Calculated properties

r²SCAN+rVV10 run on Tl2Nb2O7 pyrochlore finished: calculated density = 7.89 g/cm^3, formation energy ΔE_cp relative to the most competing phases = 50 meV/atom, E_coh = 5.64 eV/atom, density of states at the Fermi level = 0.04 per eV per atom
DFT-r2SCAN run on Ti8C2N5 (P41212) finished: shear modulus = 174 GPa, Young's modulus of elasticity = 422 GPa
DFT-r2SCAN run on kesterite Cu2ZnGeS4 (101) surface (I-4) finished: E_surf = 0.5 J/m^2
DFT-HSE06 run on BiSBr (P-3m1) finished: calculated direct band gap = 1.85 eV [observed: BiSBr (Pnma): smallest direct gap = 2.03 eV (film, photothermal deflection spectroscopy)]
r²SCAN, for its lowest face run on Ta3V14S32 (P-3m1) finished: E_surf = 0.20 J/m^2, Φ = 5.46 eV
DFT-r2SCAN run on Li3Zn4NbS8 (110) surface (P-4) finished: E_surf = 0.7 J/m^2
DFT-HSE06 run on Ru2HfGe (Fm-3m) finished: calculated band gap E_g = 0.5 eV
r²SCAN+rVV10 run on Ag2HfI2Cl4 (P2/c) finished: magnetic moment per atom = 0.0 μB/atom
DFT-PBEsol run on Ru2PS3 (P21) finished: calculated density = 6.22 g/cm^3, formation energy ΔE_cp relative to the most competing phases = 142 meV/atom, density of states at the Fermi level = 0.47 per eV per atom
DFT-r2SCAN run on Mg2HfPd2 (I4/mmm) finished: formation energy = -0.6 eV/atom
r²SCAN+U run on CdNi4O5 (P4/nmm) finished: elongation of the Wulff shape = 1
DFT-r2SCAN run on Sc2Sn3Br12 (P21/m) finished: bulk modulus B_0 = 9 GPa
DFT-r2SCAN run on FeTiTe (F-43m) finished: volume = 17 A^3/atom
DFT-r2SCAN run on Bi2HgO2SeS (Pmm2), neutral V_Bi center (remark: unsure) finished: change in total cell magnetization due to one vacancy = 0.00 μ_B
DFT-r2SCAN run on ScMg4NbRh4 (Cmmm) finished: formation energy = -0.6 eV/atom
DFT-r2SCAN run on Lu2TiTa2Si4 (P21) finished: average energy of a set of vacancies = 2.64 eV
r²SCAN+U+rVV10 run on MgVO2 (R-3m) finished: calculated density = 4.65 g/cm^3, formation energy ΔE_cp relative to the most competing phases = -4 meV/atom
DFT-r2SCAN run on L21 Fe2MnSi, neutral V_Fe center finished: change in total cell magnetization due to one vacancy = 0.26 μ_B
DFT-r2SCAN run on MnP-type MoAs (210) surface (Pnma) finished: E_surf = 1.4 J/m^2
DFT-r2SCAN run on HfNi4As2 (P42/mnm) finished: shear modulus = 65 GPa, Young's modulus of elasticity = 175 GPa
DFT-r2SCAN run on AlTi2VO6 (R3) finished: formation energy = -3.1 eV/atom
DFT-r2SCAN run on CuZn2AlS4 (Pc) finished: formation energy = -1.0 eV/atom
DFT-r2SCAN run on Zr3Si21N32 (P-6) finished: shear modulus = 119 GPa, Young's modulus of elasticity = 300 GPa
DFT-r2SCAN run on Ru2HfSi (110) surface (Fm-3m) finished: E_surf = 2.4 J/m^2